Calculated properties

When Sn2Na2Ge2O7 in #147 is calculated with DFT-r2SCAN, the conduction-band effective mass parallel to the ab plane is 0.44 m_e and the c-axis electron effective mass is 0.96 m_e. We ran r2SCAN+rVV10 on LaSe2F in #6 and found that its effective mass of holes in the b direction is 0.36 m_e, its hole eff. mass (17° from c) is 1.1 m_e and its mh at 17° to the (100) plane normal is 1.7 m_e. We ran r2SCAN+U on UGaTlCl6 in #163 and found that its E_hull is 122 meV/atom and its crystallographic density Dx is 3.89 g/cm^3. When PtRhLa4Br2 in #10 is calculated with r2SCAN+rVV10, the reflectance trough wavelength is 600 nm and the reflectance at the local minimum of the reflection spectrum is 28 %. We ran DFT-r2SCAN on SnAu2Sc2 in #127 and found that its total DOS at the Fermi energy calculated with SOC is 0.35 per eV per atom. When InVBF6 in #1 is calculated with r2SCAN+U+rVV10, the in-plane electron effective mass is 0.84 m_e, the me* (DOS) is 0.73 m_e, the effective conduction band density of states (300 K) is 1.6e+19 cm⁻³, the energy difference from the first conduction band to the next with the same spin is 0.94 eV, the absolute energy difference between the majority- and minority-spin conduction band edges is 0.06 eV and the m*_DOS,h is 25 m_e. When ReCsO2Cl4 in #14 is calculated with DFT-r2SCAN, the average volume per atom is 26.4 Å³/atom. Experiment gives ReCsO2Cl4 (P21/c) a volume of 24.96 Å³/atom (110 K, diffraction). We ran DFT-r2SCAN on Pr21Fe8C12Bi7 in #225 and found that its Drude plasma frequency is 0.89 eV, its √⟨v_F²⟩ is 1.31 ×10⁵ m/s and its ρ0λ product is 86.7 ×10⁻¹⁶ Ω m².